First-principles data

Formula; Symmetry; Case; Theory; Remark; Result; measured
ordered In0.8Ga0.2As; I-4m2; (100) surface, 4.2 Å film; HSE06; -; calculated band gap 1.81 eV; In0.8Ga0.2As (alloy, zinc blende, F-43m): band gap 0.56 eV (film, 77 K, photoluminescence)
WSTe; Cm; neutral S vacancy (site 3 of 4), 24-atom cell; r2SCAN; -; "calculated maximum gap around the Fermi energy 0.360 eV; calculated occupied-unoccupied gap 0.360 eV"; -
Zr3Co2Ga4; C2/m; (110) surface, 14.9 Å film; r²SCAN+rVV10; doubtful: it includes the strain energy of another functional's geometry; surface energy γ 2.15 J/m²; -
CoNiCuAl2; P3m1; (11-20) surface, 5.9 Å film; vdW-DF2; -; N(E) within ~0.2 eV of EF 0.796 states/eV per atom; -
Ti5O2; -; (001)-oriented slab, about 8 Å thick, with Zr for the outermost Ti; HISS; -; calculated band gap 0.00 eV; -
CaLaCuTe3; P21/m; (010) surface, 8.6 Å film; HSE06; -; electron affinity 3.13 eV; -
Mg3Pd2In; P4/mmm; (110) surface, 4.4 Å film; r2SCAN; -; N(E) within ~0.2 eV of EF 0.579 states/eV per atom; -
Cd2Hg3S2Se3; Cm; -; r2SCAN; -; volume per atom 27.9 Å^3/atom; -
MnFe4; R-3m; Cu_Mn defect, 1 in 7; r2SCAN; doubtful: the cell isn't fully relaxed; substitution energy E_sub -0.45 eV; -
ScAgGa; P63/mmc; -; r²SCAN+rVV10; -; N(E) within ~0.2 eV of EF 0.651 states/eV per atom; -
TiZnGa; P-6m2; neutral Ga_Zn defect, 36-atom cell; SOGGA; -; N(E) within ~0.4 eV of EF 0.487 states/eV per atom; -
KLiZnTe2; I-4m2; -; PBEsol; -; bulk modulus 24 GPa; -
Pt2CuAl; P4/mmm; Sn_Al defect, 1 in 8; r²SCAN+SOC; -; N(E) within ~0.4 eV of EF 0.217 states/eV per atom; -
Sc2MnS4; I41/amd; Y_Sc defect, 1 in 8; r2SCAN; not the ground state; substitution energy E_sub -0.31 eV; -
RuCo4Ni; Amm2; (010) surface, 7.5 Å film; HSE06; doubtful: it includes the strain energy of another functional's geometry; surface energy γ 1.64 J/m²; -
W2MoVTe8; Imm2; neutral Te_i defect, 24-atom cell; rVV10; -; "N(E) within ~0.4 eV of EF 0.257 states/eV per atom; spin polarization ratio near the Fermi energy 0.10 %; total spin magnetic moment of the cell 0.298 μ_B; highest spin moment of any atom 0.512 μ_B"; -
YAlSi2; P-3m1; neutral V_Si defect (3-fold site), 32-atom cell, from the pure elements; PBEsol; doubtful; defect formation energy 0.08 eV; -
Ga4PAsSb2; R3m; neutral As-on-Ga antisite (next to 3 P and 1 Sb), 32-atom cell, from the pure elements; PBEsol; -; defect formation energy 1.57 eV; -
Ta7Mo; Pmmm; Nb substituting for Ta (site 4 of 5), 1 in 28; HSE06; -; substitution energy E_sub 0.03 eV; -
Ti3PtC2; P63/mmc; neutral Pt vacancy, 48-atom cell; HSEsol; -; N(E) within ~0.4 eV of EF 0.428 states/eV per atom; -
Al7P4SbAs2; P1; -; PBEsol; -; volume per atom 22.2 Å^3/atom; -
Hf4NbC4N; R-3m; Zr_Hf defect (next to 6 C), 1 in 16; r2SCAN; -; "cell length a 3.249 Å; c 39.67 Å; average distance from the dopant site to its 6 nearest neighbors 2.332 Å; volumetric strain based on volume per atom 0.237 %"; -
ScNiPt3Au; R3m; -; PBEsol; -; "N(E) within ~0.4 eV of EF 0.713 states/eV per atom; VRH shear modulus G 84.23 GPa; VRH Young's modulus 222.5 GPa; maximum phonon frequency at Γ (simulation cell) 330.2 1/cm; ν (Hill average) 0.321; vL (polycrystal) 4.516 km/s"; -
Sc3Hf2N4; C2/m; -; r2SCAN; -; "cell length a 5.540 Å; cell parameter along the b axis 3.197 Å; c 13.26 Å; mass density 7.825 g/cm³; avg. NN distance rNN 2.240 Å; average bond length from Hf to its 6 closest atoms 2.253 Å"; -
In2Ga6Se7S; -; I substituting for Se (site 1 of 7) in a sheet, 1 in 14; r2SCAN; -; "cell length a 3.835 Å; cell parameter along the b axis 13.37 Å; thickness excluding van der Waals radii 5.354 Å; average distance from the dopant site to its 3 nearest neighbors 2.960 Å; per-atom area change ΔA/A0 1.641 %"; -
Y2CrMoCSi2; Cm; (010) surface, 9.3 Å film; vdW-DF2; -; electron work function 3.61 eV; -
Ti2Ga3; P4/m; (100) surface, 21.7 Å film; vdW-DF3-opt1; doubtful: it includes the strain energy of another functional's geometry; surface energy γ 1.79 J/m²; -
C15 NbCr2; Fd-3m; Ag_Nb defect, 1 in 8; PBEsol; -; N(E) within ~0.4 eV of EF 0.960 states/eV per atom; -
Co2Pd3Si10; Immm; -; PET-OMat-S (machine-learned potential); -; volume per atom 14.7 Å^3/atom; -
zircon GdVO4; -; Se_O defect, 1 in 24; B3LYP; -; "calculated maximum gap around the Fermi energy 3.380 eV; calculated occupied-unoccupied gap 3.380 eV; total spin magnetic moment of the cell 42 μ_B; highest spin moment of any atom 6.946 μ_B"; -
CaNi2RuO6; R3; -; PBEsol+DMFT; -; "largest lasting magnetic moment of any d shell in the paramagnetic regime 2.168 μ_B; largest instantaneous d-shell magnetic moment 2.578 μ_B"; -
Ir2Rh; Immm; -; PBEsol+DMFT; -; "largest lasting magnetic moment of any d shell in the paramagnetic regime 0.087 μ_B; largest instantaneous d-shell magnetic moment 1.280 μ_B"; -